| Compound | Space group | Case | lab value | Method | Remark | Highest zone-center phonon [cm⁻¹] |
|---|---|---|---|---|---|---|
| K3NbO8 | I-42m | - | highest zone-centre phonon 840 cm⁻¹ (powder, room-temperature Raman) | PBEsol | without LO-TO splitting | 911 |
| ordered In0.6Al0.4P0.6As0.4 | R3m | - | - | PET-OMAD-S (machine-learned potential) | without LO-TO splitting | 424 |
| TiPt4Cu | F-43m | - | - | PBEsol | without LO-TO splitting | 310 |
| In2Mg2NiPdZr2 | P-4m2 | - | - | SevenNet-l3i5 (machine-learned potential) | without LO-TO splitting | 241 |
| HfZrNi4 | P-3m1 | - | - | MACE-MPA-0 (machine-learned potential) | without LO-TO splitting | 294 |
| Ca3Ni2Sr2 | C2/m | - | - | HSE06 | without LO-TO splitting | 185 |
| ordered TiBr2.5Cl0.5 | Amm2 | - | - | rVV10 | without LO-TO splitting | 326 |
| CuInNi2 | Fm-3m | - | - | PET-OMat-S (machine-learned potential) | without LO-TO splitting | 224 |
| CoMoRu3Ti3 | P4mm | - | - | PBEsol | without LO-TO splitting | 350 |
| AlGa5N7Y | R3m | - | - | SevenNet-l3i5 (machine-learned potential) | without LO-TO splitting | 721 |
| ordered MgHf0.5Zr0.5N2 | P2/m | - | - | PET-OMAD-S+D3(BJ) (machine-learned potential) | without LO-TO splitting | 666 |
| LaAgGa2Al | I-4m2 | - | - | PBEsol | without LO-TO splitting | 264 |
| hanawaltite (Cl2Hg7O3) | - | +1% (001) biaxial strain | - | CHGNet 0.3.0 (machine-learned potential) | without LO-TO splitting | 435 |
| Au2K2Te4Ti | C222 | - | - | PBEsol | without LO-TO splitting | 279 |
| Ca2AsH | P4/nmm | - | - | PET-OMat-S (machine-learned potential) | without LO-TO splitting | 1061 |
| MgTaRuCu | F-43m | - | - | PBEsol | without LO-TO splitting | 315 |